At the r2SCAN meta-GGA level, tetragonal ZrGa$_2$ (No. 123) shows a volume per atom of 19.2 Å^3/atom. In experiments on ZrGa2 (Cmmm), the volume is 17.69 Å³/atom (diffraction).

At the r2SCAN meta-GGA level, monoclinic Gd$_2$Be$_2$O$_5$ (No. 15) shows a volume per atom of 10.5 Å^3/atom.

At the r2SCAN meta-GGA level, tetragonal CuSiBSe$_4$ (No. 82) shows a volume per atom of 20.0 Å^3/atom.

At the r2SCAN+rVV10 level, trigonal Na$_3$LuI$_6$ (No. 163) shows a volume per atom of 37.6 Å^3/atom.

At the r2SCAN+rVV10 level, WOSe3 (P2/c) shows a volume per atom of 22.6 Å^3/atom.

According to r2SCAN meta-GGA, 2H-copper(I) aluminate has a volume per atom of 9.9 Å^3/atom. Experimentally, it has a volume of 9.99 Å³/atom (diffraction).

According to r2SCAN meta-GGA, rhombohedral NaZr$_4$Se$_5$ (No. 160) has a volume per atom of 20.9 Å^3/atom.

At the r2SCAN+rVV10 level, tetragonal CsYBe$_4$N$_4$ (No. 125) shows a volume per atom of 12.9 Å^3/atom.